1. Be2 Ca1 N2 (P4/mbm): hybrid DFT (HSE06) calculated minimum vertical gap between the valence and conduction bands 2.02 eV
2. Ag1 Be2 Ga1 Te4 (I-42m): HSE06+D3 calculated minimum vertical gap between the valence and conduction bands 2.63 eV, calculated band gap with SOC 1.38 eV, theoretical density 5.86 g/cm³, signed distance to the hull of all other phases (positive above) 42 meV/atom
3. Ca2 Cu1 O12 P3 Sr2 (I-4): hybrid DFT (HSE06) calculated minimum vertical gap between the valence and conduction bands 4.36 eV, calculated band gap with SOC 4.30 eV
4. Li1 O3 Tl1 Zn1 (C222_1): r2SCAN+rVV10 calculated minimum vertical gap between the valence and conduction bands 0.61 eV
5. F4 K3 O2 Sn1 Tl1 (Aea2): r2SCAN+rVV10 calculated minimum vertical gap between the valence and conduction bands 3.36 eV
6. lanthanum monophosphide (P6_3/mmc): hybrid DFT (HSE06) calculated minimum vertical gap between the valence and conduction bands 0.30 eV, calculated band gap with SOC 0.26 eV, theoretical density 4.96 g/cm³, signed distance to the hull of all other phases (positive above) 233 meV/atom [expt.: LaP (Fm-3m): density = 5.22 g/cm³]
7. Be4 Hf1 O6 (I-42m): hybrid DFT (HSE06) calculated minimum vertical gap between the valence and conduction bands 4.76 eV, calculated band gap with SOC 4.28 eV
8. SmZnAsO (R-3m): hybrid DFT (HSE06) (remark: 4f levels left out) calculated minimum vertical gap between the valence and conduction bands 1.25 eV, calculated band gap with SOC 1.03 eV [expt.: SmZnAsO (P4/nmm): band gap = 1.9 eV (optical)]
9. Ac2 Cu1 Li1 O2 Se2 (P-4m2): hybrid DFT (HSE06) calculated minimum vertical gap between the valence and conduction bands 2.92 eV, calculated band gap with SOC 2.80 eV
10. Ge4 Si3 Sn1 (P-43m): hybrid DFT (HSE06) calculated minimum vertical gap between the valence and conduction bands 0.78 eV, calculated band gap with SOC 0.67 eV
11. Cu1 Hf1 K1 S3 (Cmcm): hybrid DFT (HSE06) calculated minimum vertical gap between the valence and conduction bands 1.72 eV, calculated band gap with SOC 1.69 eV, theoretical density 4.83 g/cm³, signed distance to the hull of all other phases (positive above) -51 meV/atom [expt.: optical gap = 1.7 eV (roughly, at an unstated temperature, by diffuse reflectance, on a powder), band gap = 1.7 eV (powder, diffuse reflectance)]
12. Ba9 Bi16 O34 Pb1 (P1): hybrid DFT (HSE06) calculated minimum vertical gap between the valence and conduction bands 2.66 eV
13. Ba1 Ir2 P2 (P3_221): hybrid DFT (HSE06) calculated minimum vertical gap between the valence and conduction bands 0.52 eV, calculated band gap with SOC 0.37 eV
14. F3 Ga1 In5 O9 Tl1 (P1): hybrid DFT (HSE06) calculated minimum vertical gap between the valence and conduction bands 2.57 eV, calculated band gap with SOC 2.55 eV
15. NASICON-type NTP: hybrid DFT (HSE06) calculated minimum vertical gap between the valence and conduction bands 4.32 eV
16. Cd2 S2 Se3 Zn3 (P2_1): hybrid DFT (HSE06) calculated minimum vertical gap between the valence and conduction bands 2.28 eV, calculated band gap with SOC 2.20 eV
17. Bi2 Na1 O8 Ti2 Tl1 (P2_1): hybrid DFT (HSE06) calculated minimum vertical gap between the valence and conduction bands 3.23 eV
18. rhombohedral potassium niobium oxide (R3m): hybrid DFT (HSE06) calculated minimum vertical gap between the valence and conduction bands 4.50 eV
19. Ge1 Si7 (R-3m): hybrid DFT (HSE06) calculated minimum vertical gap between the valence and conduction bands 1.08 eV, calculated band gap with SOC 1.06 eV
20. Ba4 Hf1 O8 Pd2 (Cmmm): hybrid DFT (HSE06) calculated minimum vertical gap between the valence and conduction bands 2.27 eV, calculated band gap with SOC 1.85 eV, theoretical density 6.90 g/cm³, signed distance to the hull of all other phases (positive above) 53 meV/atom
21. As1 Bi1 Cl3 Lu1 (P-3): hybrid DFT (HSE06) calculated minimum vertical gap between the valence and conduction bands 1.85 eV, calculated band gap with SOC 1.16 eV
22. K2Y4Sn2S11 (P4/ncc): hybrid DFT (HSE06) calculated minimum vertical gap between the valence and conduction bands 2.38 eV, calculated band gap with SOC 2.37 eV
23. gadolinium zirconate (Amm2): hybrid DFT (HSE06) calculated minimum vertical gap between the valence and conduction bands 5.23 eV
24. Ba1 Se4 Sn2 Sr1 (P2): hybrid DFT (HSE06) calculated minimum vertical gap between the valence and conduction bands 2.10 eV, calculated band gap with SOC 1.97 eV